Simulation summary

Q: What does PBEsol give for Zr4Ti4SiGe3 (space group I4mm, #107)?
A: The atomic volume is 17.5 Å^3/atom.

Q: What does GFN1-xTB (tight binding) give for Si3C2 (space group Cm) (+0.8% biaxial strain in the (001) plane)?
A: The atomic volume is 13.1 Å^3/atom.

Task: estimate the LDA result for epsilon-titanium(II) oxide ((10-10) plane strained biaxially by -2.4%).
Answer: atomic volume 9.5 Å^3/atom
In the lab, unstrained TiO (Fm-3m) shows a volume of 9.11 Å³/atom (diffraction).

Q: What does PET-OMAD-S (machine-learned potential) give for YNbN2 (space group P63/mmc, #194) ((0001) plane strained biaxially by +1.5%)?
A: The atomic volume is 12.2 Å^3/atom.

Task: estimate the TPSSh result for MgCu2SnS4 (space group I-42m, #121).
Answer: atomic volume 20.8 Å^3/atom

Task: estimate the EAM (force field) result for Ti2AuNiAl2 (space group P-6m2, #187).
Answer: atomic volume 16.8 Å^3/atom

Task: estimate the LDA result for Li3N (trilithium nitride) (space group Pm-3m, #221).
Answer: atomic volume 14.0 Å^3/atom
Experiment gives Li3N (P6/mmm) a volume of 11.36 Å³/atom (diffraction).

Q: What does PET-OMAD-S (machine-learned potential) give for Sn3Ge3Se2S2Te2 (space group Cm, #8)?
A: The atomic volume is 24.8 Å^3/atom.

Task: estimate the WC result for ScPdCuGe2 (space group I-4m2) (-3.6% biaxial strain in the (001) plane).
Answer: atomic volume 15.8 Å^3/atom

Task: estimate the r2SCAN result for Rh2In3 (space group P-3m1, #164).
Answer: atomic volume 19.2 Å^3/atom

Q: What does r2SCAN give for Zr2Au4ZnAl (space group P-3m1, #164)?
A: The atomic volume is 18.4 Å^3/atom.

Q: What does r2SCAN give for ZnMoO4 (zinc molybdenum oxide) (space group P21/c, #14)?
A: The atomic volume is 26.1 Å^3/atom.
Experimentally, ZnMoO4 (P-1) has a volume of 14.27 Å³/atom (diffraction).